Benchmark for NiTi (P21/m)

Band gap. Calculations give 0.00 eV with r²SCAN, 0.00 eV with PBEsol, 0.00 eV with PW91, 0.00 eV with RPBE, 0.00 eV with LDA, 0.00 eV with rev-vdW-DF2, 0.00 eV with HISS, 0.00 eV with optB88-vdW, 0.00 eV with TASK, 0.00 eV with MGGAC, 0.00 eV with PBE, 0.00 eV with WC, 0.00 eV with MS-PBEl and 0.00 eV with HSE06. In the lab it is 0 eV (martensite, metallic, no gap).

Volume. Calculations give 13.84 Å³/atom with PBE, 13.29 Å³/atom with PET-OMAD-S (machine-learned potential), 13.28 Å³/atom with HISS, 13.26 Å³/atom with AM05, 12.83 Å³/atom with LDA, 13.43 Å³/atom with HSE06, 13.62 Å³/atom with PET-MAD-S 1.6 (machine-learned potential), 13.25 Å³/atom with PBEsol, 14.31 Å³/atom with RPBE, 13.59 Å³/atom with MS-PBEl, 13.56 Å³/atom with CHGNet 0.3.0 (machine-learned potential), 13.52 Å³/atom with r²SCAN, 13.73 Å³/atom with PET-OMat-S (machine-learned potential) and 13.59 Å³/atom with rev-vdW-DF2. Experiment gives 13.64 Å³/atom (diffraction).

Density. Calculations give 6.679 g/cm³ with PBEsol, 6.543 g/cm³ with r²SCAN and 6.394 g/cm³ with PBE. Measurements give 6.45 g/cm³ (low-temperature phase, Nitinol, near-equiatomic) and 6.48 g/cm³ (low-temperature monoclinic, X-ray density, X-ray powder diffraction).